Computed values

According to SevenNet-0 (machine-learned potential), PdNi7 (Pmmm, No. 47) (under biaxial strain of +1.5% in the (001) plane) has a volume of 11.6 Å³ per atom.
According to MACE-MPA-0 (machine-learned potential), InGaTe2 (I222) (+1% biaxial strain in the (010) plane) has a volume of 31.6 Å³ per atom.
According to GGA-PBE, BaCrSb2 (I4/mmm) (+0.75% uniaxial strain along [001]) has an average lateral strain of -0.231 %.
At the GGA-PBEsol level, InGaP2 (P3m1, No. 156) (under biaxial strain of +1.2% in the (0001) plane) shows a volume of 23.1 Å³ per atom.
According to SCAN, Ca3Zr2SnO9 (P4/mmm, No. 123) (3 GPa) has a volume of 13.4 Å³ per atom.
According to MACE-MPA-0 (machine-learned potential), Hf3Nb2Cr3N8 (Pm) (remark: without LO-TO splitting) has a top zone-centre optical mode of 527 cm-1.
According to GGA-PBE, CdTiSb2 (P3m1) (on the lattice of CdZrSb2) has an average nearest-neighbor distance ⟨d_NN⟩ of 2.820 Å and a Ti-site bond length averaged over the 4 nearest neighbours of 2.856 Å.
According to PET-MAD-S 1.6 (machine-learned potential), BaPbTi2O6 (Fm-3m) (at 4 GPa) has a volume of 12.2 Å³ per atom.
At the HSEsol level, WMoS4 (P-3m1, No. 164) shows a theoretical smallest direct gap of 2.006 eV. Measurements on WMoS4 (alloy, P63/mmc) find a smallest direct gap of 1.92 eV (80 K, reflectance).
According to PBE+D3(BJ), VMoSSe3 (P3m1) (on the lattice of TaMoSSe3) has an electronic DOS in a window of about ±0.2 eV centered on the Fermi energy of 0.196 states/eV per atom, a spin polarization near the Fermi level of -40.08 % and a largest local magnetic moment (spin contribution) of 0.906 μB.
At the GGA-PBEsol level, Mg2SnGeO6 (R3, No. 146) (+1.6% axial strain in the [1-100] direction) shows a theoretical band gap of 3.06 eV.
At the GGA-PBE level, ScAlN2 (R-3m) (-1% biaxial strain in the (0001) plane) shows an electron effective mass m* of 0.33 m_0.
At the GGA-PBEsol level, a sheet of MoSe2 (remark: without LO-TO splitting) shows a top zone-centre optical mode of 356 cm-1.
At the PET-OMat-S (machine-learned potential) level, NaSbTe2 (R-3m, No. 166) shows a polycrystalline shear modulus in the Voigt-Reuss-Hill approximation of 15.42 GPa, a Young's modulus (Voigt–Reuss–Hill average) of 39.12 GPa, an energy per atom referenced to the P3m1 structure of -112.7 meV/atom, a Poisson's ratio (Hill) of 0.269, a longitudinal wave speed c_L in a polycrystal of 3.086 km s⁻¹ and a v_t (polycrystal) of 1.735 km s⁻¹.
According to r2SCAN meta-GGA, PbSrSn2O6 (P4/mmm, No. 123) has an elastic stiffness c33 of 313.6 GPa, an elastic stiffness c44 of 89.89 GPa, a Poisson's ratio (Hill) of 0.259, a longitudinal wave speed c_L in a polycrystal of 6.202 km s⁻¹, a v_t (polycrystal) of 3.538 km s⁻¹ and a Debye temperature derived from elastic moduli of 492.0 K.
According to GGA-PBEsol, Pt2SiGe (Pmc2_1, No. 26) has an electronic DOS in a window of about ±0.2 eV centered on the Fermi energy of 0.232 states/eV per atom.
According to GGA-PBEsol, Sr2MnVO6 (P4/mmm, No. 123) has a density of 5.685 g/cm^3, an average nearest-neighbor distance ⟨d_NN⟩ of 2.043 Å, an a of 3.824 Å, a unit cell dimension c of 7.531 Å and a V-site bond length averaged over the 6 nearest neighbours of 1.898 Å.
At the GGA-PBEsol level, a two-dimensional crystal of VSnSe3S (strained -0.8% along both in-plane axes) shows an electronic DOS in a window of about ±0.2 eV centered on the Fermi energy of 0.409 states/eV per atom, a spin polarization near the Fermi level of 29.33 %, a largest local magnetic moment (spin contribution) of 0.519 μB, an E(ε) − E(0) of 1.096 meV/atom and a mean in-plane stress (σ_xx + σ_yy)/2 (negative in compression) of -0.577 N/m.
According to GGA-PBE, CuZnO2 (P3m1) has a ΔH_f of -0.87 eV/atom.
According to PBE+D3(BJ), CrI2 (P2_1, No. 4) (ε = -3% along [100], all other strain components zero) has an average nearest-neighbor distance ⟨d_NN⟩ of 2.708 Å, a shortest Cr nearest-neighbour distance of 2.708 Å and a longest Cr bond length in the first coordination shell of 2.721 Å.
According to GGA-PBEsol, Sn3Pb3Si2 (P3m1, No. 156) has a density of 6.568 g/cm^3, an average nearest-neighbor distance ⟨d_NN⟩ of 2.693 Å, an a of 4.491 Å, a unit cell dimension c of 14.96 Å and a Pb-site bond length averaged over the 4 nearest neighbours of 2.824 Å.
According to MACE-MPA-0 (machine-learned potential), L10 PtZn (P4/mmm) (-2.4% biaxial strain in the (001) plane) has a wavenumber of the lowest-lying optical phonon at the Brillouin zone centre (negative if imaginary) of 135.0 cm-1.
According to MACE-MPA-0 (machine-learned potential), RuNbO4 (Cmmm, No. 65) (+2.4% axial strain in the [010] direction) has a volume of 11.8 Å³ per atom.
According to PET-OMat-S (machine-learned potential), GeSb2S2Te2 (Cm) (at 0.5 GPa) has a volume of 29.9 Å³ per atom.
According to TASK, cubic PbZrO3 (Pm-3m) (remark: doubtful) has a directionally averaged hole effective mass (harmonic mean) of 1.627 m_0.
At the GGA-PBEsol level, orthorhombic InS (Pnnm, No. 58) (under biaxial strain of -2.25% in the (001) plane) shows an E(ε) − E(0) of 7.371 meV/atom and a ⟨σ_∥⟩ (tension positive) of -2.378 GPa.
According to SCAN, HfTa3C2N2 (P3m1) (-2.4% uniaxial strain along [0001]) has a theoretical band gap of 0.00 eV.
At the GGA-PBEsol level, Li3NbS4 (P-43m, No. 215) shows a Poisson's ratio (Hill) of 0.261, a longitudinal wave speed c_L in a polycrystal of 3.296 km s⁻¹, a v_t (polycrystal) of 1.876 km s⁻¹ and a Debye temperature derived from elastic moduli of 206.3 K.
At the PBEsol+D3(BJ) level, chalcopyrite ZnSiAs2 shows a directionally averaged hole effective mass (harmonic mean) of 0.152 m_0.
At the GGA-PBEsol level, GeSiO4 (C2, No. 5) (+3% axial strain in the [001] direction) shows an E(ε) − E(0) of 0.581 meV/atom and a uniaxial stress (tension positive) of 0.439 GPa.
According to PET-OMat-S (machine-learned potential), rock-salt HgTe has a longitudinal wave speed c_L in a polycrystal of 2.858 km s⁻¹, a v_t (polycrystal) of 1.417 km s⁻¹ and a Debye temperature derived from elastic moduli of 154.1 K. As measured, HgTe (F-43m) has a longitudinal speed of sound of 2.76 km/s (298 K). As measured, HgTe (cubic, F-43m) has a Debye temperature of 143 K.
According to MACE-MPA-0 (machine-learned potential), In2GaAlO4 (P-3m1) has a polycrystalline shear modulus in the Voigt-Reuss-Hill approximation of 64.67 GPa, a Young's modulus (Voigt–Reuss–Hill average) of 166.7 GPa, an elastic stiffness c11 of 243.3 GPa, an elastic stiffness c12 of 98.86 GPa, an elastic stiffness c13 of 35.34 GPa and an elastic stiffness c33 of 359.8 GPa.